orthorhombic β-lithium aluminum oxide; DFT-PBEsol; cell volume per atom 10.1 Å3/atom; vs experiment: LiAlO2 (P41212): volume 10.43 Å³/atom (345 K, diffraction)
B2 cesium iodide, at 2 GPa; DFT-PBEsol; electron band mass 0.48 m_e; vs experiment: CsI (CsCl type, Pm-3m) at ambient pressure: electron mass 0.96 m_e (polaron mass)
Al2PAs in C2; PET-MAD-S 1.6 (machine-learned potential); Debye characteristic temperature from elastic data 446.6 K
LiAsBr4 in C2/m; PET-OMAD-S+D3(BJ) (machine-learned potential); enthalpy of formation -1.04 eV atom⁻¹
Ni7Al2Ge2 in P-6m2; DFT (LDA); DOS within ~0.4 eV of E_F 0.513 states/eV per atom
Cu2MnSn in Cmcm, -0.75% biaxial strain in the (100) plane; DFT-PBEsol; magnetization M 0.81 μB/atom; vs experiment: unstrained Cu2MnSn (Fm-3m): saturation moment per atom 1.02 μB
SnSi4C5 in R3m; DFT (LDA); cell parameter a 3.160 angstrom; c 38.99 angstrom; calculated density 4.300 g/cc; mean nearest-neighbour distance 1.892 angstrom; shortest bond length from C to its first coordination sphere 1.835 angstrom; longest C bond length in the first coordination shell 2.041 angstrom
ordered Sc0.5In0.5N in C2/m; PET-MAD-S 1.6+D3(BJ) (machine-learned potential); lowest ω_opt(Γ) (< 0 if imaginary) 122.8 1/cm
Ba2TiRuO6 in P4/mmm, -1.5% biaxial strain in the (001) plane; TPSS; DOS within ~0.2 eV of E_F 0.305 states/eV per atom; DOS spin polarization near E_F 24.72 %
B1 lead selenide, started as rocksalt; DFT (LDA); calculated E_g^dir 0.222 eV; vs experiment: smallest direct gap 0.29 eV (rocksalt, 300 K, direct)
HgZn4Se4Te in Imm2; DFT-PBEsol; calculated band-gap energy 0.27 eV
SnGe2O6 in C222; r2SCAN+rVV10; enthalpy of formation -1.60 eV atom⁻¹
ReO3-type tungsten(VI) oxide, -1.5% biaxial strain in the (001) plane; BLYP; calculated E_g^dir 1.502 eV; vs experiment: unstrained WO3 (P21/c): smallest direct gap 3.5 eV (direct optical gap, photoelectrochemical)
ordered Si0.5Sn0.5 in R3m, -1.5% uniaxial strain along [11-20]; LAK; calculated band-gap energy 0.00 eV
ordered AlP0.5Sb0.5 in R3m, -1.5% biaxial strain in the (10-10) plane, other dimensions held; DFT-PBEsol (remark: without LO-TO splitting); maximum zone-center phonon frequency (no LO-TO splitting) 431 1/cm
BaFeO3 in Pm-3m, +1.5% shear strain between [001] and [110]; MACE-MPA-0 (machine-learned potential); strain energy 0.743 meV/atom; τ_shear 1.215 GPa
InBP2 in R3m; revPBE (remark: doubtful: so small a gap may close between the k-points); calculated band-gap energy 0.07 eV
BiTaSe4 in P-6m2, on the lattice of BiTaS4; DFT (LDA); DOS within ~0.2 eV of E_F 0.808 states/eV per atom
RbKMnF4 in I4mm; DFT-PBE; cell volume per atom 18.0 Å3/atom
ordered In0.5Ga1.5O3 in R3, -0.75% uniaxial strain along [0001]; DFT-PBEsol; mean transverse normal strain 0.182 %
ordered W0.5Mo0.5N in P3m1, +1.5% biaxial strain in the (10-10) plane; DFT-PBE; cell volume per atom 12.0 Å3/atom
Ti3Nb in Imm2, -3% biaxial strain in the (100) plane; DFT-PBEsol; DOS within ~0.2 eV of E_F 1.252 states/eV per atom; ⟨v_F⟩ 2.791 10⁵ m/s
InGaAsSb in Pmm2; MACE-MPA-0 (machine-learned potential); lowest ω_opt(Γ) (< 0 if imaginary) 54.95 1/cm
LuSBr in Pmmn; rev-vdW-DF2; calculated E_g^dir 2.752 eV
IrSn4 in Ccce, +0.75% biaxial strain in the (001) plane; r2SCAN+SOC; DOS within ~0.2 eV of E_F 0.365 states/eV per atom
RuRhCo2 in Cm; TPSS (remark: doubtful: it includes the strain energy of another functional's geometry); enthalpy of formation 0.11 eV atom⁻¹
MnGa4 in Im-3m; PBE+rVV10L; largest local spin magnetic moment μ_spin 1.210 μ_B; vs experiment: ordered moment 0.8 μB (cubic PtHg4 type, for Mn, 1.5 K, neutron powder diffraction)
SnSi3 in P-4m2; WC; cell volume per atom 23.6 Å3/atom
Co3Ni5B4 in Amm2; DFT-PBE; cell volume per atom 8.7 Å3/atom
NaCuHgTe2 in P-4m2; DFT-PBEsol; cell volume per atom 27.8 Å3/atom
ordered GaP0.75Sb0.25 in Amm2; SevenNet-l3i5 (machine-learned potential); cell volume per atom 22.8 Å3/atom
GeSiN2O in Cc, -2% uniaxial strain along [010]; MACE-MPA-0+D3(BJ) (machine-learned potential); cell volume per atom 12.7 Å3/atom